formula, symmetry, functional, remark, formation energy [eV/atom], experimental value
ThCr2Si2-type BaRh₂As₂, -, PET-MAD-S 1.6 (machine-learned potential), -, -0.95, -
Rb2CsYF6, Fm-3m, GGA-PBEsol, -, -3.24, -
Cd₃Hg₂Se₄Te, "R3m, No. 160", GGA-PBEsol, -, -0.38, -
Rh₃Mg₂In, "P4/mmm, No. 123", SevenNet-0 (machine-learned potential), -, -0.53, -
Ir₈Li₃ZnGe₄, "I4/mmm, No. 139", mBEEF, doubtful: it includes the strain energy of another functional's geometry, -0.28, -
wurtzite-stannite Cu₂MnGeSe₄, -, DFT-LDA, doubtful: it includes the strain energy of another functional's geometry, -0.05, -
Sr₂Os₄GeP₃, "Amm2, No. 38", MACE-MPA-0 (machine-learned potential), -, -0.57, -
SnTe3, Pmmn, HSE, doubtful: it includes the strain energy of another functional's geometry, 0.00, -
Fr₃HBr₂, "P-3m1, No. 164", HSE, -, -1.28, -
C15 ZrCo₂, "Fd-3m, No. 227", MACE-MPA-0 (machine-learned potential), -, -0.31, "formation enthalpy -107 kJ/mol (298 K, direct synthesis calorimetry)"
InGa₃Al₃As₇, "R3m, No. 160", r²SCAN, -, -0.51, -
SrMgCu₂As₂, "P-3m1, No. 164", GGA-PBEsol, -, -0.59, -
CdI2-type SiS₂, "P-3m1, No. 164", rev-vdW-DF2, -, -0.69, "SiS2 (Ibam): formation enthalpy -250 kJ/mol (298 K, thermochemical tables)"
RuInF₆, "R-3m, No. 166", optB88-vdW, not the ground state; doubtful: it includes the strain energy of another functional's geometry, -1.94, -
MnNi₅, "Cmmm, No. 65", GGA-PBEsol, -, -0.05, -
Ta₂MoTe₆, "C2/m, No. 12", vdW-DF2, -, -0.20, -
Mg₃Cd₂HgTe₆, "Cm, No. 8", vdW-DF2, doubtful: it includes the strain energy of another functional's geometry, -0.62, -
RuCoIr₆, "P4/mmm, No. 123", GGA-PBEsol, -, -0.01, -
MgHg₂ZnTe₄, "R3m, No. 160", PET-OMat-S (machine-learned potential), -, -0.40, -
Nb₂WGe₂, "P4/mbm, No. 127", r²SCAN, -, -0.24, -
NbMo₃S₈, "Imm2, No. 44", r²SCAN-L, doubtful: it includes the strain energy of another functional's geometry, -1.03, -
MoCu, "Pmma, No. 51", SevenNet-0 (machine-learned potential), -, 0.17, -
TlBi₂, "P6/mmm, No. 191", SevenNet-0 (machine-learned potential), -, -0.04, -
TaNi₄Al₅, "P4/mmm, No. 123", rMS-RPBEl, -, -0.60, -